First-principles data

[GLLB-SC] CdPb₃SeTe₃ in Cm: calculated minimum direct energy gap = 1.405 eV
[HSE06+D3] Ge₂H₂S₃ in R3̄, biaxially strained by +1.5% in the (0001) plane, cell otherwise fixed: average nearest-neighbor distance = 1.820 Å, shortest center-to-vertex distance in the H coordination polyhedron = 1.520 Å, longest H–neighbour distance in the first coordination sphere = 1.527 Å
[mBEEF] HfN₂SiZr₄ in P6̄m2, biaxially strained by +2.4% in the (0001) plane, cell otherwise fixed: calculated bandgap = 0.00 eV
[DFT-PBEsol] Cs2KSnOF5 in I4mm (remark: without LO-TO splitting): top zone-centre optical mode = 706 cm-1
[HSEsol] CsNa₂P in R3̄m: effective mass of electrons = 0.16 m₀
[DFT (r2SCAN)] CdCo₃F₁₂Rb₄ in P1: net magnetic moment μ = 0.45 Bohr magnetons per atom
[DFT (r2SCAN)] C₄FeN₆ in P4₂/mnm: bulk modulus = 63 GPa
[MS-PBEl] LiS in P6₃/mmc, biaxially strained by +4.5% in the (0001) plane: direction-averaged hole mass m_h (harmonic mean) = 1.019 m₀, energy difference ΔE with respect to the unstrained lattice = 17.31 meV atom⁻¹, direction-averaged in-plane stress σ_ip (positive for tension) = 3.421 GPa
[BLYP] Cu₂HgSnTe₄ in C2: calculated bandgap = 0.00 eV
[MACE-MPA-0 (machine-learned potential)] CaIPZr in R3m: volume = 25.2 Å^3/atom
[optB86b-vdW+SOC] Mg₂Ni₃Pt₃ in Pmmm: N(E) within ~0.2 eV of E_F = 1.017 states/eV per atom, largest on-site spin moment = 0.467 μ_B, maximum on-site orbital magnetic moment (absolute value) = 0.054 μ_B
[DFT-PBEsol] GaInS₃ in P6₁: direction-averaged hole mass m_h (harmonic mean) = 1.904 m₀
[DFT (r2SCAN)] CdNdRh₂ in Pmma: volume = 20.6 Å^3/atom
[DFT-PBEsol] A15 AuNb₃, +1.5% axial strain along [001] at fixed cross-section: N(E) within ~0.2 eV of E_F = 1.457 states/eV per atom, energy difference ΔE with respect to the unstrained lattice = 3.819 meV atom⁻¹, σ (uniaxial, tension positive) = 5.209 GPa
[DFT (LDA)] CFe₃ in R3̄c, magnetic moments in a 120° arrangement: net magnetic moment μ = 0.00 Bohr magnetons per atom; vs lab value: CFe3 (cementite, Pnma): saturation moment per atom 1.2 μB (291 K, average per Fe atom at 18 C)
[DFT (r2SCAN)] Ga₃GeNa₄ in Pmm2 (remark: doubtful: it relaxed to a cell whose proportions differ from the given one's by over 8%): formation enthalpy = -0.08 eV per atom
[rVV10+U+SOC] Ba₃BiNa₃Sb₂ in P6̄2m: direction-averaged hole mass m_h (harmonic mean) = 0.176 m₀
[r2SCAN+rVV10] HfSnTe₆Zr in P3m1, biaxially strained by -0.8% in the (112̄0) plane: volume = 31.4 Å^3/atom
[MACE-MPA-0 (machine-learned potential)] AsGdMgO in P4/nmm: frequency of the lowest Γ-point optical mode (negative values denote imaginary frequencies) = 13.26 cm-1
[MS0] Mg4ScSe5 in I4/mmm (remark: doubtful: it includes the strain energy of another functional's geometry): formation enthalpy = -1.37 eV per atom
[DFT (LDA)] C₇H₅P in Pc, at p = 1.5 GPa: calculated minimum direct energy gap = 2.976 eV
[BLYP] AgAl₂S₄ in P4̄2m, biaxially strained by +1% in the (001) plane: volume = 24.2 Å^3/atom
[DFT (r2SCAN)] Pd6CoAl2 in Fmmm, +2% biaxial strain in the (001) plane, other dimensions held (remark: doubtful: the cells may be in different spin or electronic states, so their differences needn't come from the stated change): N(E) within ~0.2 eV of E_F = 0.520 states/eV per atom, spin polarization near the Fermi level = -43.20 %, largest on-site spin moment = 2.117 μ_B
[hybrid DFT (HSE06)] ZrCoAs in P4/nmm, on the lattice of ZrIrAs: N(E) within ~0.2 eV of E_F = 0.527 states/eV per atom
[AM05] AgAuSn in F4̄3m: formation enthalpy = -0.06 eV per atom
[DFT (r2SCAN)] AuGeSb in F-43m, +2% uniaxial strain along [110]: optical reflectance for 589 nm light = 66.40 %, real part of the complex refractive index at 589 nm = 2.893, Im(ñ) at 589 nm = 4.392, real part of the complex refractive index at 193 nm = 0.922, Im(ñ) at 193 nm = 2.222
[PET-MAD-S 1.6 (machine-learned potential)] F₆GaPd in P1̄ (remark: without LO-TO splitting): top zone-centre optical mode = 602 cm-1
[DFT (r2SCAN)] Cr3Ge in Pm-3n, -3% biaxial strain in the (111) plane: energy difference ΔE with respect to the unstrained lattice = 34.16 meV atom⁻¹, direction-averaged in-plane stress σ_ip (positive for tension) = -16.22 GPa
[DFT (r2SCAN)] Rh5Al3 in Cmmm, +2% biaxial strain in the (010) plane: unit-cell parameter a = 6.501 Å, b = 8.138 Å, lattice parameter c = 4.176 Å, crystal density = 8.952 g cm⁻³, average nearest-neighbor distance = 2.578 Å, shortest center-to-vertex distance in the Rh coordination polyhedron = 2.547 Å
[DFT (r2SCAN)] Ge₂Pb₂Si in R3m: crystal density = 6.861 g cm⁻³, average nearest-neighbor distance = 2.595 Å, unit-cell parameter a = 3.994 Å, lattice parameter c = 61.77 Å, mean Pb-site bond distance (CN = 4) = 3.101 Å
[DFT (LDA)] W in I4/mmm: volume = 15.7 Å^3/atom; vs lab value: W (Im-3m): volume 15.85 Å³/atom (diffraction)
[RPA@r2SCAN] Cu₃O₄V in I4̄2m: formation enthalpy = -1.28 eV per atom